Computed values

Ni4P2O9 [Pnma] by r²SCAN => lattice constant a 8.370 Å, lattice constant b 6.272 Å, lattice constant c 13.12 Å, density 4.250 g/cm³, mean distance to the nearest neighbour 1.666 Å
Zr8Co3Cu [C222], -0.5% biaxial strain parallel to (010) by r²SCAN => lattice constant a 5.374 Å, lattice constant b 9.159 Å, lattice constant c 8.945 Å, density 7.317 g/cm³, mean distance to the nearest neighbour 2.692 Å, shortest distance from Zr to its first shell of neighbours 2.650 Å
NaAg3ZrSe2S2 [Cmm2] by r²SCAN => lattice constant a 8.669 Å, lattice constant b 8.869 Å, lattice constant c 6.196 Å, density 4.600 g/cm³, mean distance to the nearest neighbour 2.554 Å
SrCaPd2Al4Si2 [C2], -2.4% biaxial strain parallel to (100) by r²SCAN => lattice constant a 6.057 Å, lattice constant b 10.73 Å, lattice constant c 5.735 Å, density 4.500 g/cm³, mean distance to the nearest neighbour 2.611 Å, shortest distance from Ca to its first shell of neighbours 3.098 Å
TiSn3O8 [Immm], +2% biaxial strain parallel to (001) by HSE => lattice constant a 6.402 Å, lattice constant b 6.793 Å, lattice constant c 6.624 Å, density 6.134 g/cm³, mean distance to the nearest neighbour 2.024 Å, shortest distance from Ti to its first shell of neighbours 1.975 Å
CS2 [Cmce], at 0.5 gigapascals by HSE06+D3 (remark: doubtful: two programs disagree under rev-vdW-DF2) => lattice constant a 6.383 Å, lattice constant c 9.223 Å; vs experimental value: CS2 (Cmce): a = 6.344, b = 5.524, c = 8.997 Å (single crystal, 143 K, single-crystal X-ray diffraction, on the paper's own axes)
K4NiPdS4 [C2/m] by HSE => lattice constant a 10.06 Å, lattice constant b 7.142 Å, lattice constant c 7.029 Å, density 3.155 g/cm³, mean distance to the nearest neighbour 2.661 Å, β of the conventional cell 110.4 °
Hf2SnO [Fdd2], at 6 gigapascals by r²SCAN => lattice constant a 5.627 Å, lattice constant b 9.485 Å, lattice constant c 10.47 Å, density 11.69 g/cm³, mean distance to the nearest neighbour 2.311 Å, shortest distance from Sn to its first shell of neighbours 3.037 Å